When B1 LaN (+3% shear strain between [110] and [001]) is calculated with PET-OMat-S (machine-learned potential), the E(ε) − E(0) is 3.548 meV atom⁻¹ and the shear stress component is 2.013 GPa. We ran PBE+D3(BJ) on AlTaO4 (P-6m2, #187) (remark: doubtful) and found that its density of electronic states g(E) within roughly 0.4 eV on either side of the Fermi level is 0.682 states/eV per atom. When RuNiGe2 (P4/mmm, #123) (on the lattice of RuNiSi2) is calculated with r²SCAN, the density of electronic states g(E) within roughly 0.2 eV on either side of the Fermi level is 0.349 states/eV per atom and the average band velocity magnitude at E_F is 5.380 10⁵ m/s. We ran GFN1-xTB (tight binding) on In5P2As3 (R3m, #160) and found that its lowest optical phonon frequency at Γ (imaginary shown as negative) is 17.26 cm^-1. When L10 PtZn (P4/mmm) (+0.5% biaxial strain in the (001) plane) is calculated with SevenNet-l3i5 (machine-learned potential) (remark: without LO-TO splitting), the highest optical phonon frequency at Γ is 182 cm^-1. We ran GGA-PBEsol on krieselite (Al2GeO4F2) and found that its V/N is 10.2 Å³/atom. In the lab, it shows a volume of 10.11 Å³/atom (302 K, diffraction). We ran r2SCAN+rVV10 on Li16Nb2N8O (R-3) and found that its computed lowest direct band-gap energy E_dir is 3.970 eV. When Ga3AlP4 (Amm2, #38) (at 3 GPa) is calculated with SevenNet-l3i5 (machine-learned potential), the V/N is 20.1 Å³/atom. We ran r2SCAN+rVV10 on Mg3Zn2O5 (I4/mmm, #139) (at 20 GPa) and found that its m_e* is 0.37 m_e. When CeCuSiH (P-3m1, #164) is calculated with r²SCAN, the V/N is 15.0 Å³/atom. We ran PET-MAD-S 1.6 (machine-learned potential) on C54-TiSi2 (+2.4% uniaxial strain along [010]) and found that its V/N is 14.1 Å³/atom. In experiments on unstrained TiSi2 (Fddd), the volume is 14.14 Å³/atom (diffraction). When Si2C3 (I-4m2, #119) (-1.2% uniaxial strain along [001]) is calculated with r²SCAN, the average strain perpendicular to the loading direction is 0.290 %. We ran GGA-PBEsol on Nb4AsP3 (C2, #5) (-0.8% biaxial strain in the (001) plane) and found that its computed band-gap energy is 0.00 eV. We ran GGA-PBE on ZnSn2PbO4 (I4mm, #107) and found that its E_form is -1.25 eV per atom. When MgHgZnTe3 (Imm2, #44) (-1% uniaxial strain along [010]) is calculated with PET-OMAD-S (machine-learned potential), the V/N is 31.8 Å³/atom. When GaAl2N3 (P6_3mc, #186) (+1.8% shear strain between [1-100] and [0001]) is calculated with PBE+D4, the computed lowest direct band-gap energy E_dir is 3.001 eV. Experimentally, GaAl2N3 (alloy, P63mc) has a band gap of 4.87 eV (film, optical transmittance and reflectance). We ran GGA-PBEsol on TiN (remark: doubtful) and found that its bulk modulus B_0 is 302 GPa. Experiment gives it a bulk modulus of 288 GPa (rock salt (B1)). We ran GGA-PBE on cuprite Cu2O and found that its V/N is 13.4 Å³/atom. In experiments on it, the volume is 12.96 Å³/atom (diffraction). We ran GGA-PBEsol on Ta2NbGe6 (C222, #21) (+3% biaxial strain in the (010) plane) and found that its V/N is 16.6 Å³/atom. When AlGaZnO4 (R3m) is calculated with GGA-PBEsol, the lowest optical phonon frequency at Γ (imaginary shown as negative) is 102.1 cm^-1. We ran MACE-MPA-0 (machine-learned potential) on Sn7Ge3C2 (P3m1, #156) and found that its lowest optical phonon frequency at Γ (imaginary shown as negative) is -211.6 cm^-1. We ran PW91 on Ti3Co3GeSi2 (P-6, #174) and found that its net magnetic moment μ is 0.04 μ_B/atom. We ran PET-OMAD-S (machine-learned potential) on HgCd4S4Se (I-4m2) and found that its bulk modulus B_0 is 58 GPa. We ran GGA-PBEsol on ZrHf2SiO8 (P3m1) (at 8 GPa) and found that its cell parameter a is 5.822 Å, its lattice parameter c is 9.961 Å, its ρ_calc is 3.431 g cm⁻³, its mean nearest-neighbour (NN) spacing is 1.761 Å and its Zr-site bond length averaged over the 4 nearest neighbours is 1.895 Å.